crystal  symmetry  case  functional  remark  result  experimental value
TiPb2S6  P-3m1  +1.5% biaxial strain in the (0001) plane, other dimensions held  PBE+D3(BJ)  -  E$_{strain}$ 4.059 meV/atom; mean in-plane stress (negative in compression) 2.006 GPa  -
face-centered tetragonal In  -  -  PBEsol  -  electronic DOS in a window of about ±0.2 eV centered on the Fermi energy 0.472 states/eV per atom; single-crystal elastic constant C11 44.20 GPa; single-crystal elastic constant C12 46.50 GPa; single-crystal elastic constant C13 45.74 GPa; single-crystal elastic constant C33 44.17 GPa; single-crystal elastic constant C44 11.15 GPa  C11 45.35 GPa (bct, single crystal, 300 K), C12 39.5 GPa (single crystal, 293 K), C13 41.2 GPa (tetragonal, single crystal), C33 44.9 GPa (tetragonal, single crystal), C44 6.55 GPa (single crystal, 293 K)
Bi$_{2}$PrO$_{4}$I  P4/mmm, #123  under 8 GPa  PBE+U  -  largest on-site spin moment 1.906 μB  -
4H-SiC  P6$_{3}$mc, #186  -  PBE  -  V/N 10.5 Å^3/atom  SiC (R3m): volume 10.33 Å³/atom (diffraction)
WC-type NbN  P$\bar{6}$m2, #187  biaxial ε$_{∥}$ = -0.75%, (11$\bar{2}$0) plane  r²SCAN  -  calculated E$_{gap}$ 0.00 eV  unstrained NbN (phase not stated): band gap 0 eV (a metal, no gap)
In$_{2}$NP  P3m1, #156  -  MACE-MPA-0 (machine-learned potential)  -  V/N 20.6 Å^3/atom  -
AuZn3  Pm-3m  on the lattice of AuCu3  AM05  -  calculated E$_{gap}$ 0.00 eV  unstrained AuZn3 (primitive cubic, Pm-3n): band gap 0 eV (a metal, no gap)
BC8 Ge  -  -  r²SCAN  -  electronic DOS in a window of about ±0.2 eV centered on the Fermi energy 0.111 states/eV per atom  -
PbKAs  P4$_{2}$/mmc, #131  -  SevenNet-0 (machine-learned potential)  without LO-TO splitting  highest Γ-point phonon frequency 272 cm⁻¹  -
Zr$_{2}$PbCaO$_{6}$  Pmm2, #25  -  MACE-MPA-0 (machine-learned potential)  -  lowest q = 0 optical phonon frequency ν$_{opt}$ (minus sign if imaginary) 36.26 cm⁻¹  -
GaSc$_{3}$O$_{6}$  R3, #146  -  PBEsol  doubtful  hole conductivity effective mass (directional harmonic mean) 1.513 m0  -
NbReS2Te2  P-6m2  -  PBEsol  doubtful: it includes the strain energy of another functional's geometry  formation energy -0.30 eV per atom  -
AgLiSe  P4/nmm, #129  +2% biaxial strain in (001), no Poisson relaxation  PBE0  -  calculated lowest direct bandgap 2.410 eV  -
GeSn$_{6}$C  Pm, #6  -  SCAN  doubtful: it includes the strain energy of another functional's geometry  formation energy 0.43 eV per atom  -
CsCl-type AlRu  -  -  PET-MAD-S 1.6 (machine-learned potential)  -  K$_{0}$ 200 GPa  bulk modulus 208 GPa (polycrystal, experimental column of Table 8)
ordered PbSe$_{0.5}$Te$_{0.5}$  R$\bar{3}$m, #166  under 2 GPa  GFN1-xTB (tight binding)  -  V/N 27.4 Å^3/atom  -
η-MgZn2  P63/mmc  -  MACE-MPA-0 (machine-learned potential)  -  V/N 16.5 Å^3/atom  volume 16.23 Å³/atom (diffraction)
AlB$_{7}$N$_{8}$  Pmm2, #25  -  rev-vdW-DF2  doubtful  hole conductivity effective mass (directional harmonic mean) 1.264 m0  -
HgNa$_{2}$O$_{2}$  I4/mmm, #139  -  PET-OMat-S (machine-learned potential)  -  lowest q = 0 optical phonon frequency ν$_{opt}$ (minus sign if imaginary) 113.9 cm⁻¹  -
ordered AlP$_{0.5}$As$_{0.5}$  R3m, #160  uniaxially strained by +3% along [0001]  PBEsol  -  lowest q = 0 optical phonon frequency ν$_{opt}$ (minus sign if imaginary) 89.86 cm⁻¹; average ε$_{∞}$ 9.041  -
B3 ZrC  -  -  RPBE  -  Hill-averaged shear modulus G$_{H}$ 36.33 GPa; polycrystalline Young's modulus (Hill) 100.5 GPa; E − E$_{rocksalt}$ 586.4 meV/atom  ZrC (Fm-3m): shear modulus 172 GPa (single crystal, 298 K, carbon-deficient, C/Zr 0.89-0.94), Young's modulus 388 GPa (polycrystal, 298 K)
cubic vacancy-ordered double perovskite SnRb$_{2}$I$_{6}$  -  biaxial ε$_{∥}$ = +2.4%, (001) plane  HSE06  -  calculated lowest direct bandgap 0.911 eV  -
Ta2ZnGe  Pmmm  -  PBE  -  a 2.858 Å; cell parameter along the b axis 4.042 Å; unit-cell parameter c 5.703 Å; mass per unit volume 12.60 g/cc; mean NN distance 2.852 Å  -
TiCaBaO$_{4}$  I4mm, #107  biaxial ε$_{∥}$ = +0.8%, (100) plane  PBEsol  -  V/N 14.0 Å^3/atom  -